Computed values

Compound  Space group  System  Theory  Remark  Result  expt.
WSSe  -  sheet, +4% uniaxial strain along a shortest lattice vector  DFT-r2SCAN  -  in-plane transverse strain -0.938 %  -
trigonal Se  P3121  -  DFT-PBE  -  cell volume per atom 30 Å3/atom  volume 26.10 Å³/atom (diffraction)
ordered Ga0.5Al0.5P0.25As0.75  Cm  +2% uniaxial deformation along [100]  DFT-PBEsol  -  cell volume per atom 22 Å3/atom  -
HfO2  Pca21  -  DFT-PBE  -  εs 23  HfO2 (orthorhombic ferroelectric, Pca21): static permittivity 30 (approximate value, polycrystalline film)
tetragonal SrZrO3  I4/mcm  +2.4% biaxial strain in the (001) plane  DFT-PBEsol  -  avg. in-plane stress (+ = tension) 6.459 GPa  -
AlGaMgSe4  I-4  at p = 1 GPa  DFT-r2SCAN  -  cell length a 5.714 Å; lattice parameter c 10.71 Å; calculated density 4.148 g/cm^3; mean nearest-neighbour distance 2.419 Å; minimum first-shell distance around Ga 2.411 Å; d_max from Ga to its first coordination shell 2.411 Å  -
CCr2Cu2  P4/mmm  -  DFT-PBE  not the ground state; doubtful  cell volume per atom 12 Å3/atom  -
CaO6PbRu2  I-42m  -3% uniaxial deformation along [100]  DFT-PBE  -  mean density of states in a window of roughly ±0.2 eV centred on EF 0.532 states/eV per atom; spin polarization P close to the Fermi level -40.08 %; highest spin moment of any atom 0.934 μ_B; strain energy per atom 5.174 meV per atom; uniaxial tensile stress (negative in compression) -4.577 GPa  -
cubic F2Hg  -  at p = 2.5 GPa  PBE+D3(BJ)  doubtful  mean electronic dielectric constant ε∞ 3.814; long-wavelength refractive index n∞ averaged over polarisation directions 1.953  -
NbSi2Zr  Pmc21  -  DFT-PBE  -  cell volume per atom 17 Å3/atom  -
O6PbSn2Zr  Fm-3m  -  MACE-MPA-0 (machine-learned potential)  without LO-TO splitting  top zone-centre optical mode 781 cm^-1  -
BaI4Li2  P-42m  -  DFT-PBEsol  -  cell volume per atom 44 Å3/atom  -
ordered Ga0.5Al0.5Bi  P-4m2  -  DFT-PBE  doubtful  VRH shear modulus G 21.33 GPa; VRH-averaged elastic modulus E 53.79 GPa; elastic tensor component C11 71.14 GPa; elastic tensor component C12 13.84 GPa; elastic tensor component C13 27.53 GPa; elastic tensor component C33 57.02 GPa  -
AlN  -  nanosheet  PBE0@PBE  -  theoretical electronic band gap 4.8 eV  -
S2Se5Sn7  R-3m  -  MACE-MPA-0 (machine-learned potential)  -  VRH shear modulus G 19.70 GPa; VRH-averaged elastic modulus E 52.20 GPa; elastic tensor component C11 74.34 GPa; elastic tensor component C12 31.31 GPa; elastic tensor component C13 42.58 GPa; elastic tensor component C33 65.15 GPa  -
ordered Sn0.25Si0.75O2  Cmmm  +2.4% uniaxial deformation along [100]  HSE06@PBE  -  theoretical smallest direct gap 5.250 eV  -
BiGaI  P-3m1  -  PBE+D3(BJ)  -  cell volume per atom 31 Å3/atom  -
AlTaO4  P-4m2  at 1.5 GPa  RPBE  -  cell volume per atom 10 Å3/atom  AlTaO4 (C2/m) at ambient pressure: volume 11.73 Å³/atom (diffraction)
O8TaTiV2  Pm  in the TiNb2TaO8 lattice  revTPSS  -  mean density of states in a window of roughly ±0.4 eV centred on EF 0.272 states/eV per atom; spin polarization P close to the Fermi level 99.81 %; highest spin moment of any atom 1.465 μ_B  -
Ni  -  -  WC+SOC  -  magnetization M 0.6 μB/atom  saturation moment per atom 0.6 μB (bulk)
F6InNa3  Fm-3m  -  DFT-r2SCAN  -  cell length a 8.403 Å; calculated density 3.333 g/cm^3; mean nearest-neighbour distance 2.249 Å  -
CoWP  Pnma  +3% biaxial strain in the (001) plane, other dimensions held  DFT-PBE  -  mean nearest-neighbour distance 2.277 Å; minimum first-shell distance around W 2.388 Å; d_max from W to its first coordination shell 3.192 Å  -
α-AlCl4Cu  -  -0.5% uniaxial deformation along [001]  PBE+D3(BJ)  -  strain energy per atom 0.047 meV per atom; uniaxial tensile stress (negative in compression) -0.074 GPa  -
GeHfO8Zr2  P1  +1.5% strain along the [100] axis, no transverse cell relaxation  DFT-PBE  -  strain energy per atom 1.973 meV per atom; uniaxial tensile stress (negative in compression) 3.886 GPa  -